First-principles data

GeBi2Te4, ultrathin sheet / PBE0@PBE / calculated direct band gap 1.506 eV
GaAlO3 in R3, #146 / HSE06@PBE / calculated direct band gap 5.812 eV [experiment: GaAlO3 (alloy, R-3c): band gap = 6.45 eV (film, XPS energy-loss onset)]
half-Heusler ScPdSb / LDA / calculated direct band gap 1.277 eV
PdZnP4 in Pc / HSEsol / calculated direct band gap 1.395 eV